GW (G0W0@PBE) predicts that monoclinic SnGe3Se2S2 [Pm] has a calculated smallest direct gap of 1.334 eV. LDA predicts that monoclinic Y2La4O9 [C2/m] ((001) plane strained biaxially by +0.8%) has an atomic volume of 15 Å³/atom. PBE+D3(BJ) gives trigonal W2S3Se [P-3m1] an atomic volume of 18 Å³/atom. PBE gives hexagonal NbMoN2 [P-6m2] (ε_[0001] = -1.6%, uniaxial) an a-axis length of 2.968 Å, a c-axis lattice parameter of 5.414 Å, a D_calc of 8.721 g/cc, an average nearest-neighbor distance ⟨dNN⟩ of 2.176 Å, a d_min(Mo–first shell) of 2.169 Å and a distance from Mo to its farthest first-shell neighbor of 2.169 Å. PBE+U predicts that rhombohedral Co2Fe3LiO8 [R3m] has an a-axis length of 5.937 Å and a c-axis lattice parameter of 14.35 Å. TPSS gives titanium nitride (-3.6% [111] uniaxial strain, lateral dimensions fixed) a calculated band gap Eg of 0.0 eV. As measured, unstrained TiN (rock-salt (B1), Fm-3m) has a band gap of 0 eV (a metal, no gap). PBE predicts that Co3NiSi8 [Cmmm] (-1% uniaxial strain along [100]) has an electronic density of states near the Fermi level (within about 0.4 eV) of 0.282 states/eV per atom, an elastic strain energy of 0.777 meV atom⁻¹ and an axial stress under uniaxial loading (tensile positive) of -1.851 GPa. LDA gives tetragonal manganese(II) oxide [I-4m2] ((001) plane strained biaxially by -0.75%) an atomic volume of 11 Å³/atom. Measurements on unstrained MnO (Fm-3m) find a volume of 10.98 Å³/atom (diffraction). PET-OMat-S (machine-learned potential) gives CuPt-ordered GaInAs2 [R3m] ((0001) plane strained biaxially by +2.4%) an elastic strain energy of 10.64 meV atom⁻¹ and an average in-plane stress (tensile positive) of 2.563 GPa. PBE gives orthorhombic SnZrSr2O6 [Pmm2] an atomic volume of 14 Å³/atom. SevenNet-l3i5 (machine-learned potential) predicts that TiFe [Pm-3m] (remark: without LO-TO splitting) has an ω_max(Γ) of 180 cm-1. PBEsol gives rock-salt YBi [Fm-3m] an electronic density of states near the Fermi level (within about 0.2 eV) of 0.153 states/eV per atom and a Fermi velocity averaged over the Fermi surface of 7.463 10⁵ m/s. PBE predicts that H2FeSeO5 [C2/c] has a D_calc of 3.473 g/cc, an average nearest-neighbor distance ⟨dNN⟩ of 1.505 Å, an a-axis length of 7.101 Å, a b lattice parameter of 8.229 Å, a c-axis lattice parameter of 7.819 Å and an interaxial angle β in the conventional cell of 114.8 degrees. PBEsol predicts that orthorhombic TiZrSr2O6 [Amm2] has an atomic volume of 13 Å³/atom. PBEsol gives Hg2SeTe [P3m1] (+1.2% uniaxial strain along [11-20]) (remark: doubtful: the gap is so narrow that the bands may be crossed or inverted) a calculated band gap Eg of 0.0 eV. PBEsol predicts that tetragonal AlSc2InN4 [P-4m2] has an atomic volume of 14 Å³/atom. GFN1-xTB (tight binding) gives orthorhombic Ti5Hf2N7 [Immm] ((001) plane strained biaxially by -1.2%) an atomic volume of 9 Å³/atom. LDA predicts that monoclinic Ta2ZrC3 [C2/m] (ordered, space group Immm) has an atomic volume of 11 Å³/atom. PBE predicts that tetragonal GaIn2As3 [I-4m2] ((001) plane strained biaxially by -2.4%) has a lowest zone-center optical phonon frequency (negative if imaginary) of 47.43 cm-1. r2SCAN predicts that monoclinic Zn2SiGeN4 [Pc] has an atomic volume of 11 Å³/atom. PBEsol+D3(BJ) gives Li4CaB2O6 [Pnnm] an electron effective mass of 0.60 m₀. LDA gives trigonal PbGe2C [P3m1] an electronic density of states near the Fermi level (within about 0.2 eV) of 0.469 states/eV per atom. PBEsol predicts that cubic PtNi3 [Pm-3m] (in the unit cell of Ni3Fe) has an electronic density of states near the Fermi level (within about 0.2 eV) of 1.633 states/eV per atom, a spin polarization P close to the Fermi level of -45.85 %, a Hill-averaged shear modulus GH of 138.1 GPa, a Hill-averaged Young's modulus of 368.0 GPa, a C11 of 473.3 GPa and a C12 of 312.9 GPa. PET-MAD-S 1.6 (machine-learned potential) predicts that CaMgBiF [P4/nmm] has an atomic volume of 22 Å³/atom.